compound, symmetry, theory, result, observed
Y2CoNi3P4, P-4m2, DFT-r2SCAN, log moment slope with log volume 1.12; hydrostatic bulk modulus 152 GPa, -
Ca2Au3Al4Sn, P-4m2, DFT-r2SCAN, absorption of a small sphere in water (400 to 700 nm) 18 μm²/μm³; absorption of a small sphere in water (700 to 1350 nm) 6.5 μm²/μm³, -
Cu₇Ag, C2/m, DFT-r2SCAN, unscreened plasma energy of free electrons 8.68 eV; least unscreened plasma energy over polarisations 8.50 eV; plasmonic quality −ε1/ε2 at 633 nm 1.4; sunlight absorbed by an opaque piece 19 %; daylight through a 10 nm film 41 %; width of hyperbolic range 0.00 eV, -
BaMg5Bi4, P-3m1, r2SCAN+rVV10, bulk over shear modulus 2.13; longitudinal sound speed 3.28 km/s; transverse sound speed 1.76 km/s; mean sound speed 1.97 km/s; Debye temperature 187 K; minimum lattice thermal conductivity 0.39 W/(m K), -
RhIr₂Sn₄, R3̄m, DFT-r2SCAN, width of hyperbolic range 0.00 eV; mean interband ε2 from 800 to 2500 nm 29, -
Ba₅Au₂Sn, I4/mcm, DFT-r2SCAN, nearest neighbours (Au–Au) 3.08 Å; nearest neighbours (Ba–Au) 3.45 Å; nearest neighbours (Ba–Sn) 3.74 Å, -
InSnSb, P3m1, r2SCAN+rVV10, states at the Fermi level per eV per atom of its element (In 5s) 0.095; states at the Fermi level per eV per atom of its element (In 5p) 0.30; states at the Fermi level per eV per atom of its element (Sn 5s) 0.077; states at the Fermi level per eV per atom of its element (Sn 5p) 0.28; states at the Fermi level per eV per atom of its element (Sb 5s) 0.041; states at the Fermi level per eV per atom of its element (Sb 5p) 0.24, -
Cr₃Mn, P4/mmm, DFT-r2SCAN, site moments (Mn) 3.55 μB, -
FeRhIrGa, F4̄3m, DFT-r2SCAN, states at Fermi level with spin-orbit coupling 0.52 per eV per atom, -
C14H10F6N6, C2/c, r2SCAN+rVV10, "electrons per atom (filled shells, C 2p) 2.5; band centre from the valence band top (filled shells, C 2p) -5.03 eV; electrons per atom (filled shells, H 1s) 0.7; band centre from the valence band top (filled shells, H 1s) -5.01 eV; electrons per atom (filled shells, N 2p) 3.3; band centre from the valence band top (filled shells, N 2p) -4.22 eV", -
K2NiF4-type La₂NiO₄, -, DFT-r2SCAN, Neel temperature 258 K; mean field temperature 583 K; Curie Weiss temperature -531 K; magnon bandwidth 173 meV; fastest magnon speed 72 km/s, "La2NiO4 (Cmce): Néel temperature 320 K (roughly, in a field of 1 T, by SQUID magnetometry, on a single crystal); La2NiO4 (phase not stated): Curie-Weiss temperature -500 K (approximate, from high-temperature Curie-Weiss region above 200 K)"
HfZrTiNb, P4mm, DFT-r2SCAN, mean Bader basin volume (Hf) 23.6 Å³; mean Bader basin volume (Zr) 19.3 Å³; mean Bader basin volume (Ti) 13.8 Å³; mean Bader basin volume (Nb) 24.5 Å³, -
ZrRu₃Al₂, P4/mmm, DFT-r2SCAN, colour CIELAB (L*) 70; colour CIELAB (a*) 1; colour CIELAB (b*) -7; colour CIELAB (C*) 7, -
Ni₃Au₃Te₈, R3̄m, r2SCAN+rVV10, mean Bader basin volume (Ni) 12.5 Å³; mean Bader basin volume (Au) 26.4 Å³; mean Bader basin volume (Te) 28.6 Å³, -
Zr₆CoNi, I4/mmm, DFT-r2SCAN, permittivity at 633 nm (ε1) -7.7; permittivity at 633 nm (ε2) 23, -
Ni2Rh9Pt, P4/mmm, DFT-r2SCAN, states at Fermi level with spin-orbit coupling 1.11 per eV per atom; cohesive energy with spin-orbit coupling 5.12 eV/atom, -
CaMg₁₁Pd, C2/m, DFT-r2SCAN, bulk modulus 42 GPa, -
Sr₂MgS₃, Pnma, DFT-r2SCAN, volume 25 Å³/atom, -
C₉H₁₉O₅P, P1̄, r2SCAN+rVV10, electron density of states mass 1.1 m_e; effective density of conduction states at 300 K 2.7e+19 per cm³; distance to the next conduction band 0.56 eV; hole mass 3.4 m_e; hole density of states mass 4.8 m_e; effective density of valence states at 300 K 2.7e+20 per cm³, -
C₃₄H₂₆, P1̄, r2SCAN+rVV10, mean electron effective mass 3.30 m_e, -
GdIr₂, Fd3̄m, DFT-r2SCAN, plasma frequency 2.70 eV; rms Fermi velocity 3.54 ×10⁵ m/s; resistivity times mean free path 26.1 ×10⁻¹⁶ Ω m²; spin polarisation of current -34 %, -
Rb₃LiU₃Se₈, R3̄m, r2SCAN+rVV10, net magnetic moment 0.4 μB/atom, -
Ta₂MoCo₉, P4/mmm, DFT-r2SCAN, interband ε2 (3 eV) 31; interband ε2 (5 eV) 7.7, -
NiHCl₄, P1̄, r2SCAN+U+rVV10, "electrons per atom (filled shells, Ni 3d) 8.3; band centre from the valence band top (filled shells, Ni 3d) -3.04 eV; electrons per atom (filled shells, H 1s) 0.4; band centre from the valence band top (filled shells, H 1s) -6.14 eV; electrons per atom (filled shells, Cl 3p) 5.3; band centre from the valence band top (filled shells, Cl 3p) -2.37 eV", -
Sc₆SnSe₃, P2₁/m, DFT-r2SCAN, formation energy -1.2 eV/atom, -
Hf₆Zn₂₃Si, Fm3̄m, DFT-r2SCAN, volume 15 Å³/atom, -
BaNi₂In, Pmma, DFT-r2SCAN, mean Bader basin volume (Ba) 27.3 Å³; mean Bader basin volume (Ni) 15.4 Å³; mean Bader basin volume (In) 30.0 Å³, -
HfVGe, I4/mmm, DFT-r2SCAN, quadrupole coupling size (V) 1.75 MHz; highest NQR line (V) 0.368 MHz; field gradient Vzz (Ge) 0.52 ×10²¹ V/m²; field gradient's asymmetry (Ge) 0.00; quadrupole coupling size (Ge) 2.45 MHz; highest NQR line (Ge) 0.409 MHz, -
C₂₀H₄₄N₄NiO₄P₂S₄, P1̄, r2SCAN+rVV10, electron density of states mass 16 m_e; effective density of conduction states at 300 K 1.5e+21 per cm³; distance to the next conduction band 1.16 eV; hole density of states mass 18 m_e; effective density of valence states at 300 K 1.9e+21 per cm³; distance to the next valence band 0.13 eV, -
NaCu₂UCl₈, P1̄, r2SCAN+U, mean electron effective mass 20.00 m_e, -
MgInAlO₄, P4₁22, DFT-r2SCAN, field gradient Vzz (Mg) 0.94 ×10²¹ V/m²; field gradient's asymmetry (Mg) 0.26; quadrupole coupling size (Mg) 4.54 MHz; highest NQR line (Mg) 1.34 MHz; field gradient Vzz (In) 2.85 ×10²¹ V/m²; field gradient's asymmetry (In) 0.07, -
Fe₅Ge, P3̄m1, DFT-r2SCAN, magnetisation 2.09 T; spin polarisation at Fermi level -47 %, -